According to PW91, an isolated sheet of ZnGeI4 has a theoretical smallest direct gap of 2.014 eV. According to PBE+D3, MgZnO2 (P3m1) has a volume of 12.1 Å³/atom. According to PBE, In4NPAs2 (R3m) (uniaxial strain ∥ [0001]: -3%) has a volume of 24.9 Å³/atom. According to HSE06, Ge5Si7 (P3m1) ((10-10) in-plane biaxial strain of -0.5%) has a theoretical smallest direct gap of 0.942 eV. According to PW91+SOC, an isolated sheet of Bi3AsSe6 has a theoretical smallest direct gap of 0.909 eV. According to LDA (VWN), LaLuCO (R3m) (uniaxial strain ∥ [0001]: +1.5%) (remark: doubtful: the gap is so narrow that the bands may be crossed or inverted) has a theoretical smallest direct gap of 0.070 eV. According to PBEsol, MgZnSi2O6 (R3) has a hole mass (harmonic mean over directions) of 2.193 m_e. According to PBEsol, cubic double perovskite Sr2MgWO6 has an energy of formation of -2.82 eV/atom. At the LDA level, orthorhombic Cu2GeSe3 (Imm2) ((001) in-plane biaxial strain of +1%) shows a density of states within about 0.2 eV of the Fermi level of 0.173 states/eV per atom, an energy relative to the unstrained cell of 0.896 meV/atom and a mean in-plane stress, positive in tension of 0.662 GPa. According to PBE, YIn2N3 (Immm) has a volume of 13.8 Å³/atom. At the PET-OMat-S+D3(BJ) (machine-learned potential) level, Ag2CeAs2 (P-3m1) (-1.5% biaxial strain in the (10-10) plane, other dimensions held) shows an energy relative to the unstrained cell of 6.333 meV/atom and a mean in-plane stress, positive in tension of -3.298 GPa. According to PBE, NiTi2 (Fm-3m) (lattice parameters set to NiCu2 values) (remark: without LO-TO splitting) has a top optical phonon of 322 cm-1. At the PBE level, Co3Pd (Imm2) (collinear AFM, moments changing sign from one (100) plane to the next) shows a density of states within about 0.4 eV of the Fermi level of 1.848 states/eV per atom, a largest spin moment on one atom of 1.769 μB and an energy relative to the ferromagnetic start of 253.2 meV per Co atom. At the r2SCAN+rVV10 level, Hf3NbO8 (Pm-3m) (remark: doubtful) shows a density of states within about 0.4 eV of the Fermi level of 0.331 states/eV per atom. At the PET-MAD-S 1.6 (machine-learned potential) level, AuSn2 (Pbca) ((001) in-plane biaxial strain of +0.75%) shows a volume of 25.0 Å³/atom. In the lab, unstrained AuSn2 (Pbca) shows a volume of 23.88 Å³/atom (diffraction). At the PET-OMat-S (machine-learned potential) level, Na2Mn3VO8 (R-3m) (remark: without LO-TO splitting) shows a top optical phonon of 620 cm-1.